DFT results

triclinic CsScH2As2O8 (space group P-1) / r2SCAN / volume 14.2 Å³/atom [measured: CsScH2As2O8 (P21/c): volume = 13.90 Å³/atom (293 K, diffraction)]
trigonal RbPaV2O8 (space group P-3m1) / r2SCAN / volume 19.2 Å³/atom
Sr3Pd2Ga4 (space group C2/m) / r2SCAN / volume 24.8 Å³/atom
tetragonal Rb3V2Cl2F5 (space group I4/mmm) / r2SCAN+U / volume 18.7 Å³/atom
tetragonal Hf4Fe4Ge7 (space group I4/mmm) / r2SCAN / volume 15.3 Å³/atom
Mg2RhSi2 (space group C2/m) / r2SCAN / volume 16.7 Å³/atom
hexagonal Hf4InGaP2 (space group P-6m2) / r2SCAN / volume 19.8 Å³/atom
rhombohedral K3Mn2I8 (space group R-3m) / r2SCAN+U+rVV10 / volume 42.5 Å³/atom
LuScO2 (space group R-3m) / r2SCAN / volume 15.9 Å³/atom
hexagonal Ni2SbSe2 (space group P6_3/mmc) / r2SCAN+rVV10 / volume 18.1 Å³/atom
KTlGeO4 (space group P21/m) / r2SCAN / volume 16.3 Å³/atom
monoclinic BaGa2PaBr8 (space group P2/m) / r2SCAN+rVV10 / volume 37.1 Å³/atom
Ba3LaY2Cu6O14 (space group Fmm2) / r2SCAN / volume 13.1 Å³/atom
monoclinic Fr3BiF6 (space group P2_1/c) / r2SCAN / volume 26.1 Å³/atom
cubic YHfRu2 (space group Fm-3m) / r2SCAN / volume 18.0 Å³/atom
orthorhombic YZn4Ga2 (space group Cmmm) / r2SCAN / volume 16.9 Å³/atom
gamma-Au5Zn8 (space group I-43m) / r2SCAN / volume 15.5 Å³/atom [measured: volume = 15.32 Å³/atom (diffraction)]
tetragonal MnFe2GeH (space group P4/mmm) / r2SCAN / volume 10.4 Å³/atom
monoclinic Y4As2PTe (space group P2/m) / r2SCAN+rVV10 / volume 25.1 Å³/atom
monoclinic Mg5Ag2Ga2 (space group C2/m) / r2SCAN / volume 19.3 Å³/atom
orthorhombic AgGe2Te3 (space group Immm) / r2SCAN+rVV10 / volume 25.2 Å³/atom
rhombohedral SrHgAl2Br8 (space group R-3) / r2SCAN+rVV10 / volume 33.0 Å³/atom
Ag4GaAl3 (space group C2/m) / r2SCAN / volume 16.6 Å³/atom
InAlS2 (space group C2/m) / r2SCAN+rVV10 / volume 24.8 Å³/atom
orthorhombic Sc3Zn2Ga3 (space group Cmcm) / r2SCAN / volume 18.0 Å³/atom
orthorhombic SrLa3Cu2O8 (space group Amm2) / r2SCAN / volume 13.3 Å³/atom
orthorhombic NbAl (space group Cmmm) / r2SCAN / volume 16.7 Å³/atom
monoclinic Tl4OTe (space group P2_1/m) / r2SCAN+rVV10 / volume 30.2 Å³/atom
triclinic C16H16N2O2 (space group P-1) / r2SCAN+rVV10 / volume 9.2 Å³/atom
orthorhombic KGaSb (space group Pmmn) / r2SCAN+rVV10 / volume 31.1 Å³/atom
triclinic C15H11Cl2NOS (space group P-1) / r2SCAN+rVV10 / volume 10.7 Å³/atom
LaPd3Ge2 (space group P63/mmc) / r2SCAN / volume 18.7 Å³/atom